DFT results

[GGA-PBEsol] SrCaSi (space group No. 62): lattice constant a = 7.979 Å, lattice constant b = 4.891 Å, lattice constant c = 9.017 Å, density = 2.941 g/cm³, mean distance to the nearest neighbour = 3.085 Å [measured: a = 8.108, b = 4.944, c = 9.17 Å (diffraction, on the paper's own axes)]
[GGA-PBEsol] SnGe2Se2Te (space group No. 164): lattice constant a = 4.104 Å, lattice constant c = 10.06 Å, density = 6.216 g/cm³, mean distance to the nearest neighbour = 2.861 Å
[PBE+D3(BJ)] bismuth telluride (space group No. 166), -0.75% (0001) biaxial strain: lattice constant a = 4.351 Å, lattice constant c = 30.37 Å, density = 8.011 g/cm³, mean distance to the nearest neighbour = 3.096 Å, shortest distance from Bi to its first shell of neighbours = 3.062 Å, longest distance from Bi to its first shell of neighbours = 3.232 Å [measured: unstrained Bi2Te3 (hexagonal, R-3m): a = 4.383, c = 30.487 Å; unstrained Bi2Te3 (tellurobismuthite, Bi2Te2S type, R-3m): density = 7.862 g/cm³ (298 K, X-ray diffraction)]
[r²SCAN] nickel diantimonide (space group No. 58), -1.6% (010) biaxial strain: lattice constant a = 5.127 Å, lattice constant b = 6.362 Å, lattice constant c = 3.795 Å, density = 8.107 g/cm³, mean distance to the nearest neighbour = 2.535 Å, shortest distance from Sb to its first shell of neighbours = 2.535 Å [measured: NiSb2 (Pnnm): a = 5.17, b = 6.31, c = 3.83 Å (on the paper's own axes); unstrained NiSb2 (nisbite, Pnnm): density = 8 g/cm³ (calculated from X-ray cell)]
[GGA-PBE] ordered CdSe0.5Te0.5 (space group No. 156): lattice constant a = 4.532 Å, lattice constant c = 7.418 Å, density = 5.428 g/cm³, mean distance to the nearest neighbour = 2.734 Å, shortest distance from Cd to its first shell of neighbours = 2.687 Å, longest distance from Cd to its first shell of neighbours = 2.868 Å
[GGA-PBE] NaSc2AuO4 (space group No. 12), -1.6% uniaxial strain parallel to [100]: lattice constant a = 12.51 Å, lattice constant b = 3.266 Å, lattice constant c = 5.618 Å, density = 5.441 g/cm³, mean distance to the nearest neighbour = 2.071 Å, shortest distance from Sc to its first shell of neighbours = 2.086 Å
[GGA-PBEsol] SrC2N2S2 (space group No. 15): lattice constant a = 9.955 Å, lattice constant b = 6.519 Å, lattice constant c = 8.011 Å, density = 2.603 g/cm³, mean distance to the nearest neighbour = 1.519 Å, β of the conventional cell = 90.54 ° [measured: a = 9.855, b = 6.629, c = 8.196 Å (diffraction, on the paper's own axes)]
[GGA-PBE] YSc2N3 (space group P-3m1), +0.8% uniaxial strain along [1-100]: lattice constant a = 3.309 Å, lattice constant c = 8.040 Å, density = 4.834 g/cm³, mean distance to the nearest neighbour = 2.310 Å, shortest distance from Y to its first shell of neighbours = 2.389 Å, longest distance from Y to its first shell of neighbours = 2.397 Å